DFT results

BaTlSiH [No. 156] | MS2 | calculated smallest valence-to-conduction band gap at the same k-point 0.164 eV
CoNiAl$_2$ [No. 10] | WC | total magnetic moment per atom 0.2 Bohr magnetons per atom
Sr$_2$TiNbO$_6$ [No. 123], biaxial ε$_∥$ = +1%, (001) plane | PBEsol | perpendicular strain ε$_⊥$ along the (001) normal -0.524 %
Sn$_2$O$_3$H$_2$ [No. 148] | rev-vdW-DF2 (remark: doubtful: the cells may differ in a second way, such as a distortion that only some of them made, so their differences needn't come from the stated change) | calculated smallest valence-to-conduction band gap at the same k-point 1.079 eV
rock-salt CrN [No. 225] | PBE (remark: not the ground state) | total magnetic moment per atom 1.3 Bohr magnetons per atom
MnFe$_6$Pt$_2$Pd [No. 99] | PBE | total magnetic moment per atom 1.7 Bohr magnetons per atom
WSeTe, two-dimensional crystal, -1% equibiaxial in-plane strain | WC | calculated bandgap 1.4 eV
Ca$_2$ZnN$_2$ [No. 139], uniaxial strain ε = +2.4% along [110] | optB88-vdW | energy difference ΔE with respect to the unstrained lattice 3.709 meV per atom | uniaxial tensile stress (negative in compression) 3.028 GPa
cubic ZrOS | PBE | lattice parameter along the a axis 5.745 Å | crystallographic density D$_x$ 4.879 g/cc | average distance from each atom to its closest neighbor 2.261 Å [observed: a = 5.701 Å (single crystal, 295 K, single-crystal X-ray diffraction), density = 4.87 g/cm³ (cubic)]
AgInNF [No. 156] | PBE+D3(BJ) (remark: doubtful) | length of lattice vector c 6.088 Å
Y$_2$O$_2$Se [No. 164], uniaxial strain ε = -1% along [0001] | PBE | lattice parameter along the a axis 3.855 Å | length of lattice vector c 6.767 Å | crystallographic density D$_x$ 5.505 g/cc | average distance from each atom to its closest neighbor 2.410 Å | minimum first-shell distance around O 2.270 Å | first-shell O bond distance (max.) 2.295 Å
MnFePt6 [P4/mmm] | SevenNet-l3i5 (machine-learned potential) | bulk modulus K 211 GPa
Cd$_4$S$_3$Se [No. 6] | PBEsol | direction-averaged hole mass m$_h$ (harmonic mean) 0.266 mₑ
HfZr$_2$NbO$_8$ [No. 115] | PBEsol | heat of formation -3.3 eV per atom
YAlN$_2$ [No. 5] | PBEsol | atomic volume 14 Å^3/atom
Li$_2$MnF$_6$ [No. 65] | PBE+U (remark: doubtful: it includes the strain energy of another functional's geometry) | relative energy vs. P42/mnm ordering 107.1 meV per atom